Formula & Space group & System & Theory & Remark & Result & lab value \\
\hline
Nb2WCo4Ag & Pmmm & -1.5% uniaxial strain along [100] & DFT-r2SCAN & - & volume 13.4 Å^3/atom & - \\
Ba3O & Cmme & - & MACE-MPA-0 (machine-learned potential) & without LO-TO splitting & maximum zone-center phonon frequency (no LO-TO splitting) 393 cm⁻¹ & - \\
Al7GaP2As6 & Pmm2 & - & PET-MAD-S 1.6 (machine-learned potential) & - & ΔEf -0.62 eV/atom & - \\
TaW2B4 & Immm & +1.12% shear deformation between [100] and [010] & DFT-PBEsol & doubtful: the differences between the cells may be largely numerical noise or rounding & optical reflectivity at a wavelength of 589 nm 68.33 %; refractive index at 589 nm 2.697; extinction coefficient at 589 nm 4.516; refractive index at 193 nm 2.190; extinction coefficient at 193 nm 2.302 & - \\
Au4Mn2Li3 & C2/m & - & PET-OMat-S (machine-learned potential) & - & volume 16.1 Å^3/atom & - \\
Nb2MoRu & Fm-3m & - & PET-OMat-S (machine-learned potential) & - & G_Hill 92.28 GPa; E_Hill 243.5 GPa; elastic stiffness c11 400.6 GPa; elastic stiffness c12 136.6 GPa; elastic stiffness c44 72.37 GPa; ν_VRH 0.319 & - \\
SnSb4Se7 & P-3m1 & - & r²SCAN+rVV10 & - & G_Hill 23.45 GPa; E_Hill 58.36 GPa; elastic stiffness c11 91.41 GPa; elastic stiffness c12 26.80 GPa; elastic stiffness c13 22.43 GPa & - \\
RuMnPt3Ni & P4mm & external pressure of 2 GPa & DFT-r2SCAN & doubtful & density of states within about 0.2 eV of the Fermi energy 0.913 states/eV per atom; spin polarisation in the vicinity of the Fermi level -30.34 %; largest local magnetic moment (spin contribution) 4.010 μB & - \\
ScMn2B6 & Immm & spins ferromagnetic & DFT (LDA) & - & magnetic moment 0.10 μB/atom & - \\
BaSrO4 & C2/m & - & evGW@r²SCAN & - & calculated min. direct gap 6.354 eV; median energy of optical transitions 13.85 eV & - \\
TaRh5 & Cmmm & - & DFT-PBEsol & without LO-TO splitting & maximum zone-center phonon frequency (no LO-TO splitting) 249 cm⁻¹ & - \\
Sc2IrCoGa4 & Amm2 & - & DFT-PBEsol & - & ΔEf -0.66 eV/atom & - \\
TiNb2WSe8 & Pmm2 & - & r²SCAN+rVV10 & - & density of states within about 0.4 eV of the Fermi energy 0.374 states/eV per atom; spin polarisation in the vicinity of the Fermi level 14.08 %; largest local magnetic moment (spin contribution) 0.466 μB & - \\
MgB2Te4 & I4/m & - & DFT-r2SCAN & - & volume 26.7 Å^3/atom & - \\
B19 TiPd & Pmma & ε_[001] = +0.5%, uniaxial & DFT-r2SCAN & - & volume 15.5 Å^3/atom & unstrained TiPd (Pm-3m): volume = 16.08 Å³/atom (diffraction) \\
Y2OsPt3Si4 & P-4m2 & - & r²SCAN+rVV10 & - & density of states within about 0.2 eV of the Fermi energy 0.286 states/eV per atom & - \\